Simulation summary

According to DFT (r2SCAN), ordered GaP$_{0.5}$Sb$_{0.5}$ (R3m, No. 160) (+1.2% (0001) biaxial strain) has a cell length a of 4.151 Å, a c-axis lattice parameter of 40.01 Å, a ρ of 4.877 g/cm^3, an average nearest-neighbor distance ⟨d$_{NN}$⟩ of 2.463 Å, a smallest first-neighbour distance of antimony of 2.587 Å and a largest Sb–ligand distance in the first coordination shell of 2.657 Å. At the PET-MAD-S 1.6 (machine-learned potential) level, Rb2Ca2AsSb (P4mm) shows a C44 of 8.22 GPa, an isotropic Poisson ratio (VRH) of 0.258, a longitudinal sound speed in the polycrystalline material of 3.348 km/s, a v$_{t}$ (polycrystal) of 1.914 km/s and a θ$_{D}$ from the mean sound velocity of 188.6 K. At the r2SCANh level, MgGa$_{2}$Se$_{2}$Te$_{2}$ (C2, No. 5) shows a calculated VBM–CBM gap of 2.47 eV. At the hybrid DFT (HSE06) level, α-quartz SiO2 (P3221) shows a calculated VBM–CBM gap of 7.73 eV. Experiment gives it a band gap of 9.0 eV (quartz, approximate). According to hybrid DFT (HSE06), Rb$_{2}$InH$_{5}$ (I4mm, No. 107) has a calculated VBM–CBM gap of 2.56 eV. According to DFT (r2SCAN), AuPt$_{2}$Zn (I-4m2, No. 119) (-3% (001) biaxial strain) has a cell volume per atom of 15.2 Å3/atom. According to DFT-PBEsol, AgAuSn (I4mm, No. 107) (remark: without LO-TO splitting) has an ω$_{max}$(Γ) of 150 cm-1. According to DFT (r2SCAN), Hf$_{2}$VPt (Fm-3m, No. 225) has a net magnetization of 0.35 μB/atom. According to TM, Ca4Sc6O13 (I-43m) has a cell volume per atom of 18.1 Å3/atom. At the HSE12 level, 4H-ZnS (uniaxial strain ε = -0.8% along [0001]) shows a calculated minimum vertical band gap of 3.846 eV. In the lab, unstrained ZnS (4H, P63mc) shows a band gap of 3.85 eV. According to hybrid DFT (HSE06), NiSnF$_{6}$ (R-3, No. 148) (uniaxial strain ε = -2% along [0001]) has a cell volume per atom of 14.0 Å3/atom. Experiment gives unstrained NiSnF6 (R-3) a volume of 13.18 Å³/atom (diffraction). At the DFT-PBEsol level, TaAlCo$_{4}$ (F-43m, No. 216) (remark: without LO-TO splitting) shows an ω$_{max}$(Γ) of 414 cm-1. At the DFT (r2SCAN) level, MnAgAu$_{2}$S$_{4}$ (I-42m, No. 121) shows a cell volume per atom of 21.5 Å3/atom. According to SevenNet-0 (machine-learned potential), SrRuP (P4/nmm, No. 129) has a Hill shear modulus of 16.92 GPa, a Young's modulus E in the Hill approximation of 44.48 GPa, a C11 of 119.1 GPa, a C12 of 59.84 GPa, a C13 of 12.17 GPa and a C33 of 36.31 GPa. According to DFT-PBEsol, Ba4S3O (C2/m) has a ΔE$_{f}$ of -2.15 eV/atom. According to rev-vdW-DF2, Ni$_{2}$AuIn (P4/mmm, No. 123) (in the Pd$_{2}$AuIn lattice) (remark: doubtful) has an average Fermi velocity of 2.546 10⁵ m/s. According to DFT (LDA), ZrBiSe (Immm, No. 71) has a ΔE$_{f}$ of -0.84 eV/atom. According to DFT-PBEsol, Na2CaSbH (P4/mmm) has a ΔE$_{f}$ of -0.58 eV/atom. At the PBEsol+D3 level, pyrite-type ZnO$_{2}$ (-0.5% (110) biaxial strain) shows a cell volume per atom of 9.5 Å3/atom. According to DFT (LDA), RbNaH$_{2}$I$_{4}$ (I222, No. 23) has an electron band mass of 0.29 m_0. According to PET-OMat-S (machine-learned potential), Sn4SSeTe2 (R3m, #160) ((11-20) biaxial strain, ε = +2.4%) has a mean in-plane stress σ$_{∥}$ (positive = tensile) of 1.133 GPa. According to DFT-PBEsol, Co$_{2}$NbSi$_{3}$ (P-4m2, No. 115) (remark: without LO-TO splitting) has an ω$_{max}$(Γ) of 383 cm-1. According to hybrid DFT (HSE06), Zr$_{4}$Ag (I4/mmm, No. 139) has a cell volume per atom of 22.1 Å3/atom. At the SevenNet-0 (machine-learned potential) level, In$_{4}$AlP$_{3}$Sb$_{2}$ (Imm2, No. 44) (at a pressure of 8 GPa) (remark: without LO-TO splitting) shows an ω$_{max}$(Γ) of 445 cm-1. At the TM level, LaRuAs$_{2}$ (R-3m, No. 166) shows a near-Fermi-level density of states (DOS, window half-width ≈ 0.2 eV) of 0.543 states/eV per atom and an average Fermi velocity of 4.275 10⁵ m/s. According to DFT-PBEsol, Zr$_{3}$WN$_{4}$ (Pmm2, No. 25) has a lowest optical phonon frequency at Γ (imaginary shown as negative) of 129.4 cm-1, an electron-phonon coupling constant λ of 0.447 and an electronic MFP λ$_{e}$ (T = 300 K) of 4.768 nm. According to optB88-vdW, AlSb (F-43m, No. 216) (+0.75% [110]/[001] shear strain) has a lowest optical phonon frequency at Γ (imaginary shown as negative) of 305.7 cm-1. According to PET-OMAD-S+D3(BJ) (machine-learned potential), KSbTe$_{2}$ (R-3m, No. 166) has a C44 of 25.12 GPa, an isotropic Poisson ratio (VRH) of 0.271, a longitudinal sound speed in the polycrystalline material of 3.340 km/s, a v$_{t}$ (polycrystal) of 1.871 km/s and a θ$_{D}$ from the mean sound velocity of 193.7 K. According to DFT-PBEsol, MgCu$_{2}$In$_{2}$S$_{5}$ (Cm, No. 8) (+3% (010) biaxial strain) has a calculated VBM–CBM gap of 0.00 eV. According to PBEsol+U, Li2BaTiO4 (I-42m) has a compression modulus of 80 GPa. According to PET-OMAD-S (machine-learned potential), Ga4AlP5 (I-4) has a compression modulus of 79 GPa. According to DFT (r2SCAN), In$_{4}$BAs$_{5}$ (R3m, No. 160) has a ρ of 5.465 g/cm^3, an average nearest-neighbor distance ⟨d$_{NN}$⟩ of 2.476 Å, a cell length a of 4.161 Å, a c-axis lattice parameter of 51.34 Å and a mean distance between the indium site and the 4 closest atoms of 2.604 Å.